DFT results

DFT (r2SCAN) predicts that Rh₈Co₃Ge₄ in P4/mmm has a ΔHf of -0.3 eV per atom.

DFT (r2SCAN) predicts that Zr₃₀KGe₆Si₂N₁₀Te₄ in Amm2 has a mass density of 6.46 g/cc, an E_compound − E_competing phases of 17 meV per atom, a cohesive energy per atom of 6.22 eV per atom and a density of states at the Fermi energy of 0.39 per eV per atom.

DFT (r2SCAN) gives Zn₂AuPd₈ in C2/m a rigidity modulus of 47 GPa and a Young's modulus E of 129 GPa.

DFT (r2SCAN) gives AlFeCo₂ in P4/mmm a ΔHf of -0.4 eV per atom. In experiments on AlFeCo2 (alloy, Pm-3m), the formation enthalpy is -90 kJ/mol, or -0.2332 eV/atom (298 K, high-temperature direct synthesis calorimetry).

DFT (r2SCAN) gives NbAsO₅ in P1̄ a compression modulus of 152 GPa.

DFT (r2SCAN) gives a (0001)-oriented surface of Rh₄PbO₈ in R3̄m an E_vac − EF of 4.5 eV.

DFT (r2SCAN) gives GaNb₂Ge₂Si in Pmma a compression modulus of 147 GPa.

DFT (r2SCAN) gives LaBaKSiO₅ in Ima2 a magnetization M of 0.0 μB/atom.

DFT (r2SCAN) gives Mg₃₅ThB₇₂ in P6/mmm a mass density of 2.95 g/cc, an E_compound − E_competing phases of 23 meV per atom, a cohesive energy per atom of 4.92 eV per atom and a density of states at the Fermi energy of 0.23 per eV per atom.

r2SCAN+rVV10 gives CsCuSiS3 in P21/c a ΔHf of -0.9 eV per atom.

DFT (r2SCAN) gives the (001) surface of Au2AsP2 in C2/m a surface energy γ of 0.8 J m-2.

hybrid DFT (HSE06) predicts that SnAu₄S₂F₄ in P4/mnc has a computed direct gap Eg^dir of 2.02 eV.

DFT (r2SCAN) predicts that Ni3Sn in P63/mmc has an atomic volume of 13 Å3/atom. Measurements on it find a volume of 12.89 Å³/atom (diffraction).

DFT (r2SCAN) predicts that Zr₄Ge₄Si in Pmmn has a compression modulus of 128 GPa.

an optimally tuned hybrid with spin-orbit coupling gives Sr5(AsO4)3F in P63/m a computed electronic band gap of 7.7 eV.

DFT (r2SCAN) gives a (111)-oriented surface of AuPd in I4₁/amd a surface energy γ of 1.4 J m-2.

DFT-PBEsol predicts that Pt₈K₂P in Amm2 has a mass density of 13.92 g/cc and a density of states at the Fermi energy of 0.60 per eV per atom.

DFT (r2SCAN) gives a (110)-oriented surface of RuSbAs in Pmn2₁ (remark: on (110), next to Ru) an activation barrier Ea for H₂(ads) dissociation calculated with the r2SCAN functional of 0.12 eV, a r2SCAN TS energy for H₂ dissociation relative to the gas-phase molecule and clean surface of -0.52 eV and an EFS(H₂ dissociation, adjacent fragments, r²SCAN) of -0.52 eV.

DFT (r2SCAN) gives the (101) surface of MoAs2S in P-1 a surface energy γ of 0.5 J m-2.

DFT-PBEsol gives the (0001) surface of KLa2Te3 in P63/mmc a surface energy γ of 0.4 J m-2.

DFT (r2SCAN) gives NdCuZn in Pnma a ΔHf of -0.3 eV per atom.

DFT (r2SCAN) predicts that a (001)-oriented surface of ZnHf₂Sb₃ in P4̄m2 (slab: large) has a DFT-r2SCAN OH adsorption energy of -0.38 eV.

r2SCANh gives PbLa7GaAl7O24 in P1 a ΔHf of -3.4 eV per atom.

r2SCAN+rVV10 gives MgBi₄S₇ in P3̄m1 a mass density of 6.06 g/cc, an E_compound − E_competing phases of 44 meV per atom and a cohesive energy per atom of 3.41 eV per atom.